[mTASK] ordered Cd0.2Hg0.8Te in #44 (remark: doubtful: the gap is so narrow that the bands may be crossed or inverted): computed smallest direct gap = 0.068 eV [experimental value: Cd0.2Hg0.8Te (alloy, F-43m): band gap 0.15 eV (295 K, standard empirical value)]
[DFT-HSE06] CsClF6 in #148: computed smallest direct gap = 4.602 eV
[DFT-HSE06] MgGa2SiN4 in I-42m, at 9 GPa: computed smallest direct gap = 4.742 eV
[optB88-vdW] HfMg2O4 in #12: computed smallest direct gap = 3.878 eV
[HISS] Na2Ga2O2SSe in Pm, +2% biaxial strain in the (001) plane: computed smallest direct gap = 4.102 eV
[DFT-HSE06] Al2NP in #156, (0001) plane strained biaxially by +1%: computed smallest direct gap = 0.770 eV
[DFT-HSE06] AlIn4CuTe8 in #111: computed smallest direct gap = 1.178 eV
[DD-r2SCANH] Mg3HgS4 in P-43m, -1.5% uniaxial strain along [001]: computed smallest direct gap = 3.514 eV
[DFT-HSE06] silver gallium oxide in #122, uniaxial strain ε = -1.2% along [110]: computed smallest direct gap = 1.730 eV, energy relative to the unstrained cell = 0.506 meV/atom, uniaxial stress, positive in tension = -0.992 GPa [experimental value: unstrained AgGaO2 (β, Pna21): band gap 2.1 eV]
[DFT-HSE06] ZnSrTeO5 in #15: computed smallest direct gap = 3.690 eV
[HISS] InGa3P2Sb2 in P3m1, on the lattice of InAl3P2Sb2 (remark: doubtful): computed smallest direct gap = 0.281 eV
[OFR2] K2NaIrH6 in Fm-3m, +1.6% biaxial strain in the (110) plane: computed smallest direct gap = 2.623 eV
[r2SCAN+D3(BJ)] 3R-gallium selenide: computed smallest direct gap = 1.464 eV [experimental value: band gap 2.0 eV]
[RS-DDH] Al3GaBAs5 in #160, (0001) plane strained biaxially by -0.75%: computed smallest direct gap = 0.819 eV
[AM05] ordered Cd0.25Zn0.75Se in #156, with the lattice vectors of CdZn3S4: computed smallest direct gap = 1.244 eV [experimental value: Cd0.25Zn0.75Se (alloy, F-43m): band gap 2.46 eV (film, 15 K, photoluminescence)]
[DFT-HSE06] SrPb3S4 in R-3m: computed smallest direct gap = 1.467 eV
[DFT-HSE06] lanthanum lutetium oxide in #194: computed smallest direct gap = 4.832 eV [experimental value: LaLuO3 (Pnma): optical gap 5.6 eV (at an unstated temperature, on a single crystal)]
[optB88-vdW] In2CaSe4 in #97: computed smallest direct gap = 1.452 eV
[DFT-HSE06] ordered KLiCdSe1.5S0.5 in #5, with the lattice vectors of Rb2Li2Cd2Se3S: computed smallest direct gap = 2.442 eV
[HSEsol+SOC] TiSnPtS6 in R3, -1.2% biaxial strain in the (0001) plane: computed smallest direct gap = 1.853 eV
[DFT (LDA)] NbRb3SeTe3 in #160, (0001) plane strained biaxially by +1.2%: computed smallest direct gap = 1.125 eV
[HISS] MgCd4Se2Te3 in R3m: computed smallest direct gap = 1.534 eV
[r2SCANh+SOC] ordered Cd0.4Zn0.6S0.4Te0.6 in #160: computed smallest direct gap = 0.732 eV
[DD-r2SCANH] zinc telluride, under 6 GPa: computed smallest direct gap = 3.044 eV [experimental value: ZnTe (F-43m) at ambient pressure: band gap 2.26 eV (298 K)]
[GLLB-SC] Ba2PdSe in R-3m: computed smallest direct gap = 2.246 eV
[DFT-r2SCAN] Mg4ZnCdS6 in C2/m, at 20 GPa: computed smallest direct gap = 2.394 eV
[DFT-HSE06] BaMgAsBr in P4/nmm, +2% biaxial strain in the (110) plane, other dimensions held: computed smallest direct gap = 1.990 eV, energy relative to the unstrained cell = 5.535 meV/atom, mean in-plane stress, positive in tension = 1.436 GPa
[DFT-HSE06] Zr2TeSe6 in #12: computed smallest direct gap = 1.384 eV, hole mass (harmonic mean over directions) = 0.848 m_e
[DFT-HSE06] Zn2SnSe4 in I-4, at 3 GPa: computed smallest direct gap = 1.827 eV
[HSE12s] AlBAs2 in #115, -3% biaxial strain parallel to (100), zero out-of-plane strain: computed smallest direct gap = 0.819 eV
[DFT-PBEsol] Cd2AsI in #122: computed smallest direct gap = 0.603 eV
[B1WC] ordered In0.75Al0.25As in #115: computed smallest direct gap = 0.931 eV